EuO (Fm-3m) | r2SCAN | mean atomic volume: 16.1 Å³/atom; vs experiment: volume 17.01 Å³/atom (diffraction)